Computed values

Formula; Space group; System; Theory; Remark; Calculated min. direct gap [eV]; experiment
antifluorite K₂PtBr₆(1 1 1) slab; -; 17.3 Å film; PW91; -; 1.244; -
ordered InAs₀.₈Sb₀.₂(1 0 0) slab; I-4m2; 8.8 Å film; PBE+D3; -; 0.824; -
GaAlNP(0 1 0) slab; Cm; 3.5 Å film; HSE06@PBE; -; 3.725; -
Pb₃SSeTe(11-20) slab; P3m1; 6.6 Å film; PBE; -; 0.921; -
PbCd₄S₅; C2/m; -; PBE0@PBE; -; 3.024; -
BiSbSe₃; C2/m; -; HSE06; doubtful: the step to a band edge, which was taken from another method's bands, may not hold here; 0.521; -
chalcopyrite AgGaSe2; I-42d; (110) surface, 8.4 Å film; HSE06; -; 2.378; bulk AgGaSe2 (I-42d): band gap = 1.83 eV
Pb2P2S7; C2; (001) surface, 14.6 Å film; PW91; -; 1.926; -
Cs2SnI6; Fm-3m; (111) surface, 20.0 Å film; r2SCAN+D3(BJ)-ATM; -; 0.450; -
TiSnO₄; I-4m2; -; HSE03; -; 3.984; -
Al₃BiAsSb(11-20) slab; P3m1; 4.3 Å film; HSE06; -; 2.300; -
HfO₂(1 0 0) slab; P4₂/nmc; 8.9 Å film; PBE0@PBE; -; 5.685; bulk HfO2 (monoclinic, P21/c): smallest direct gap = 5.61 eV (powder, 300 K, diffuse reflectance)
PbSn₂O₃; P2₁/m; 2D form, 2 layers; HSE06@PBE; -; 2.932; -
AgLiS(1 0 0) slab; Cmcm; 9.0 Å film; PBE0@PBE; -; 3.711; -
trigonal Te; P3121; (0001) surface, 6.0 Å film; HSE06+D3(BJ); -; 1.208; bulk Te (P3121): band gap = 0.33 eV (0 K)
ScGaN2; P3m1; (11-20) surface, 6.7 Å film; HSE06; -; 3.114; -
ordered Ge₀.₇₅Si₀.₂₅(10-10) slab; P6₃mc; 10.3 Å film, hydrogen-capped; HSE06@PBE; -; 1.433; -
In3AlN4; P3m1; (11-20) surface, 6.9 Å film; PBE; -; 0.815; -
wurtzite GaAs(11-20) slab; P6₃mc; 10.2 Å film; r2SCAN+D4; -; 1.658; bulk GaAs (F-43m): band gap = 1.42 eV (300 K)
BiSbTe₃; R3m; 2D form, 2 layers; RPBE+D3; -; 0.556; -
BVS₄; I-4; -; HSE06; -; 1.465; -
MoSeTe; P-3m1; sheet, 3 layers; GLLB-SC; -; 1.515; -
HfSiO₄(1 1 0) slab; F-43m; 8.7 Å film; PBE; -; 0.767; -
BaWO4; I41/amd; (110) surface, 11.3 Å film; HSE06@PBE; -; 6.025; -
Cd₂SnO₄(0 1 0) slab; Pbam; 5.0 Å film; PBE; -; 0.875; -
GaTe; R3m; 2D form, 2 layers; HSE06@PBE; -; 1.992; GaTe (P63/mmc): smallest direct gap = 1.45 eV (film, optical transmission)
Ge(1 0 1) slab; I4/mmm; 10.3 Å film, hydrogen-capped; HSEsol; -; 1.911; -
ordered Ga₀.₅Al₀.₅N(11-20) slab; R-3m; 5.9 Å film; PBEsol; doubtful: the gap is so narrow that the bands may be crossed or inverted; 0.042; -
Pb2SSe; P3m1; (11-20) surface, 5.0 Å film; HSE06@PBE; -; 2.385; bulk PbS0.5Se0.5 (alloy, Fm-3m): band gap = 0.33 eV (300 K)
CsRbAu2Se2; -; (010) film, about 11 Å thick (on the ordered crystal's own axes), with Ag for the outermost Rb; HSE06@PBE; -; 1.921; -
BaCa₂Sb₂(11-20) slab; P-3m1; 10.2 Å film; HSE06@PBE; -; 1.952; -
tetragonal LaOCl; P4/nmm; (100) surface, 4.1 Å film; PBE; -; 4.696; -